Compound & Symmetry & Case & expt. & Functional & V/N [Å³ per atom] \\
\hline
BiRhI6 & C2 & -0.75% uniaxial strain along [100] & - & SevenNet-l3i5+D3(BJ) (machine-learned potential) & 37.1 \\
rhombohedral CaMgSbI & R$\bar{3}$m & - & - & r2SCAN+D3(BJ) & 33.0 \\
orthorhombic Cu$_2$ZnSiSe$_2$Te$_2$ & Fmm2 & uniaxial strain ε = -2% along [001] & - & HSE06 & 24.0 \\
MoCo2 & Cmcm & at 15 GPa & - & PBEsol & 11.1 \\
α-ZnP$_2$ & - & uniaxial strain ε = -0.75% along [001] & unstrained ZnP2 (P43212): volume 19.82 Å³/atom (diffraction) & PET-OMat-S (machine-learned potential) & 20.1 \\
Mg2CdSc6In3 & C2/m & - & - & PBEsol & 21.7 \\
tetragonal ordered Hg$_{0.5}$Zn$_{0.5}$Te & I$\bar{4}$2d & external pressure of 4.5 GPa & - & Stillinger-Weber (force field) & 28.5 \\
trigonal CsHgBiF$_6$ & P312 & - & - & AM05 & 23.9 \\
monoclinic Cd$_3$InGa$_2$P$_3$Se$_3$ & Cm & - & - & rMS-RPBEl & 25.6 \\
orthorhombic Ba$_2$Au$_3$Ga & Pmm2 & - & - & LDA & 26.4 \\
TaSi & Cmcm & - & - & HSE06 & 15.1 \\
rhombohedral Ga$_7$P$_3$As$_2$Sb$_2$ & R3m & - & - & HISS & 22.9 \\
tetragonal Zr$_4$AuZn$_3$ & P4/mmm & - & - & PET-OMat-S (machine-learned potential) & 19.0 \\
tetragonal Mg$_4$Bi$_2$O & I4/mmm & - & - & HSE06 & 20.2 \\
hexagonal W$_2$RuN & P$\bar{6}$m2 & - & - & r2SCAN & 12.5 \\
hexagonal MoVTe$_4$ & P$\bar{6}$m2 & - & - & r2SCAN+rVV10 & 25.9 \\